PBE+U gives NaCuMnF6 in P4_2nm an average volume per atom of 13.2 Å3/atom. HSE06 gives a 2D form of BiSb3Se6 a calculated energy gap of 1.82 eV. PBE gives Sn3GeO8 in P2 a CBM effective mass of 0.13 m0. PBEsol gives Hg2MgHfSe4 in P-3m1 a DOS near EF (about ±0.2 eV) of 0.499 states/eV per atom. PET-OMat-S (machine-learned potential) gives Sn2Si2Ge3C in Cm (-1.5% biaxial strain in the (100) plane) a strain-induced change in total energy of 4.073 meV per atom and a mean in-plane normal stress in the tension-positive convention of -1.958 GPa. vdW-DF-cx predicts that Pt3Ni3Sn2 in P-4m2 (remark: doubtful) has a DOS near EF (about ±0.2 eV) of 0.400 states/eV per atom. PET-OMat-S (machine-learned potential) gives Sr2MnVO6 in P4/mmm an average volume per atom of 11.9 Å3/atom. r2SCAN+rVV10 predicts that InAlP2 in P-4m2 (+1% uniaxial strain along [001], other dimensions held) has a strain-induced change in total energy of 0.803 meV per atom and a tension-positive uniaxial stress of 1.141 GPa. PBE predicts that PtSn4 in Ccce (+3% uniaxial strain along [001], other dimensions held) has a DOS near EF (about ±0.2 eV) of 0.305 states/eV per atom. SCAN gives In3GaTe4 in I422 a calculated lowest direct band-gap energy E_dir of 0.407 eV. revPBE+D3(BJ) predicts that Cs2InBiCl6 in P4/mmm (remark: doubtful) has a DOS near EF (about ±0.2 eV) of 0.170 states/eV per atom. PBE gives NiCu3Al3 in Cm an average volume per atom of 12.8 Å3/atom. LAK gives CoNi3Pt8 in Pm-3m a DOS near EF (about ±0.4 eV) of 0.649 states/eV per atom, a spin polarisation in the vicinity of the Fermi level of -59.65 % and a maximum spin magnetic moment on a single atom of 2.455 μB. PET-OMat-S (machine-learned potential) gives Pb2SSe in P4/nmm (remark: doubtful: it includes the strain energy of another functional's geometry) a heat of formation of -0.55 eV/atom. PBE predicts that Ni3Ag3Sn2 in P-4m2 has an average volume per atom of 16.0 Å3/atom. r2SCAN gives SrCaC2O6 in Pmc2_1 (+1.5% biaxial strain in the (001) plane) an a-axis lattice constant of 5.342 Å, a lattice constant b of 6.503 Å, a unit-cell parameter c of 7.215 Å, a calculated density of 3.282 g cm⁻³, an avg. NN distance rNN of 1.523 Å and a minimum first-shell distance around Sr of 2.552 Å. In experiments on SrCaC2O6 (Pmc21), a = 5.214, b = 6.43, c = 7.301 Å (diffraction, on the paper's own axes).